Calculated properties

LaAl4C3N [Cm] was studied in r2SCAN meta-GGA, where its net spin moment equals 0.00 μB per atom.
Within r2SCAN+rVV10, Tl2PdSe2 (thallium palladium selenide) [Pbam] is found to have a formation energy per atom of -0.43 eV per atom.
Within r2SCAN meta-GGA, the (100) surface of Ni2RhZn2 [Cmmm] (remark: on (100), next to Rh) is found to have a r2SCAN energy of CH4 fragments coadsorbed on neighboring sites of 0.27 eV.
LaIrSi [I41md] was studied in r2SCAN meta-GGA, where its crystal density equals 9.14 g/cm³, its formation energy ΔEcp relative to the most competing phases equals 72 meV per atom, its cohesive energy Ec equals 6.26 eV per atom and its Fermi-level density of states equals 0.43 per eV per atom.
niobium-doped MoS2 with a dopant concentration of 10^19.5 cm⁻³, annealed at 425 °C after growth at 925 °C, an anion share of 0.9 and a hydrogen partial pressure of 10^−3.5 bar was studied in VASP (PBEsol) (remark: hydrogen from H2 or its compound with the anion, whichever gives it the lower chemical potential), where its log10 of the free hole concentration p in cm⁻³ equals 19.04, its acceptor ionization energy equals 0.0980 eV and its supersaturation (μ − μ_sat) equals -0.859 eV.
Mg4O3Cl2 [P-3m1] was studied in r2SCAN meta-GGA, where its volume equals 13.1 Å³ per atom.
Within r2SCAN meta-GGA, YTcSi (yttrium technetium silicide) [P4/nmm] is found to have a highest magnetic moment on any atom of 0.53 μB, a magnetization of 0.05 T, a magnitude of the spin polarisation of the Fermi-level density of states of 37 % and an E(lowest non-FM order) − E(FM) of 11 meV per magnetic atom.
Within HSE (33% exact exchange) with charged-cell correction, SnS–50% SnSe solid solution with 10^17.5 cm⁻³ K doping, grown at 470 °C (anion share 0.9) is found to have an acceptor ionization energy of 0.00328 eV.
sodium-doped SnS with a dopant concentration of 10^18 cm⁻³, annealed at 250 °C after growth at 300 °C, an anion share of 1 and a hydrogen partial pressure of 10^−2 bar was studied in VASP (PBEsol with hybrid band edges) (remark: hydrogen from H2 or its compound with the anion, whichever gives it the lower chemical potential), where its log10 of the free hole concentration p in cm⁻³ equals 18.38 and its supersaturation (μ − μ_sat) equals -0.364 eV.
A (11-21)-oriented surface of KZnSb (potassium zinc antimonide) [P6_3/mmc] was studied in GGA-PBE, where its E_surf equals 0.39 J/m2.
PdHfS4 (palladium hafnium sulfide) [P-3m1] was studied in HSE06 hybrid DFT, where its calculated electronic band gap equals 1.20 eV.
AcIrSi (actinium iridium silicide) [I4_1md] was studied in r2SCAN meta-GGA, where its crystal density equals 10.68 g/cm³, its cohesive energy Ec equals 6.04 eV per atom and its Fermi-level density of states equals 0.461 per eV per atom.
Within GGA-PBE, CsCl-type IrGa(110) [Pm-3m] is found to have an E_surf of 1.04 J/m2.
NaAlGe2O6 [R3] was studied in r2SCAN meta-GGA, where its net spin moment equals 0.00 μB per atom.
Within the learned potential PET-MAD (on structures that it relaxed and DFT didn't), spinel ZnGa2O4 [Fd-3m] (ion: Zn, by: vacancy) is found to have a Zn vacancy migration barrier from a machine-learned potential of 0.69 eV and a ML-potential V_Zn diffusion barrier E_mig for transport in all three directions of 0.69 eV.
Within a learned potential, which relaxed it where DFT didn't, ZrSn2S4 (zirconium tin sulfide) [C2/m] is found to have a MLIP equilibrium volume V0 of 26.25 Å³ per atom, a formation energy from geometry optimization with a machine learning interatomic potential alone of -1.029 eV per atom and an energy above hull (E_hull) from relaxation with only a machine learning interatomic potential of 42 meV per atom.
Within VASP (PBEsol with hybrid band edges), GaAs, doped with 10^20.4 cm⁻³ Zn, grown at 700 °C with anion share 1 is found to have a log10 of the free hole concentration p in cm⁻³ of 20.06, an acceptor ionization energy of 0.0223 eV, a log10 of the solubility limit in cm⁻³ of 19.75 and a supersaturation (μ − μ_sat) of 0.222 eV.
Si: the Si(001) surface with 1 Cl, 1 Ge and 3 H added, structure 71a776 was studied in our DFT code (PBEsol), where its energy relative to the starting structure equals -2.88 eV.
Ge:Ga (N_Ga = 10^20.4 cm⁻³, T_growth = 900 °C) was studied in our DFT code (r2SCAN) (remark: in holes, at the solubility limit), where its log₁₀(doping limit/cm⁻³) equals 20.94.
Within r2SCAN meta-GGA, the Sm-Pd-Ag compound SmPdAg2 [P4/mmm] is found to have a volume of 20.1 Å³ per atom.
Within r2SCAN meta-GGA, Eu2O2I [I4/mmm] (remark: the magnetic order is undecided) is found to have a highest magnetic moment on any atom of 6.31 μB, a magnetization of 1.33 T, a magnitude of the spin polarisation of the Fermi-level density of states of 100 % and an E(lowest non-FM order) − E(FM) of 1 meV per magnetic atom.
Within r2SCAN meta-GGA, the (102) surface of Ca6AlSbO2 [P4/mmm] is found to have an E_surf of 0.90 J/m2.
Within r2SCAN meta-GGA, FeCrF4 (iron chromium fluoride) [C2/m] is found to have a net spin moment of 0.00 μB per atom.
Ge9As(0001) [R3m] was studied in r2SCAN+rVV10, where its E_surf equals 0.54 J/m2.
Within a hydrogen-like model (on r2SCAN's band mass), a fluorine substitutional on oxygen in orthorhombic perovskite LaGaO3 (remark: a hydrogen-like estimate) is found to have a dopant donor ionisation energy from the conduction-band edge calculated with HSE06 of 0.01 eV and a HSE06 energy separation between the deepest defect level and the nearest band edge of 0.01 eV.
Experiment gives CdCl2 (R-3m) a volume of 24.94 Å³/atom (diffraction). CdCl2 (cadmium chloride) [P-3m1] was studied in r2SCAN+D4, where its volume equals 25.1 Å³ per atom.
Within r2SCAN+rVV10, a (101)-oriented surface of TlCl2 (thallium chloride) [I4_1/a] is found to have an ionisation energy of 6.96 eV.
Experimentally, BaSnF4 (P4/nmm) has a density of 5.15 g/cm³ (tetragonal, X-ray density). BaSnF4 [P4/nmm] was studied in r2SCAN+rVV10, where its crystal density equals 5.49 g/cm³, its formation energy ΔEcp relative to the most competing phases equals -40 meV per atom and its cohesive energy Ec equals 4.93 eV per atom.
Within HSE06 hybrid DFT, SmAgSe2 (samarium silver selenide) [P-42_1m] (remark: 4f levels left out) is found to have a calculated smallest direct gap of 1.77 eV.
mercury in Ga21In15N36 of thickness 10 nm was studied in VASP (HSE06 on PBE+U geometries), where its log₁₀ of the SRH-limited carrier lifetime equals -4.39 s.
Within r2SCAN meta-GGA, PrCuGaGe2 (praseodymium copper gallium germanide) [I4mm] is found to have a crystal density of 7.26 g/cm³, a formation energy ΔEcp relative to the most competing phases of 82 meV per atom and a Fermi-level density of states of 0.26 per eV per atom.
Within PET-MAD, on structures that it relaxed and DFT didn't, CsCl-type HfOs(110) (remark: on (110), with the saddle 0.77 eV below the gas) is found to have an Ea(N2(g) dissociative adsorption, MLIP//MLIP) of 0.00 eV.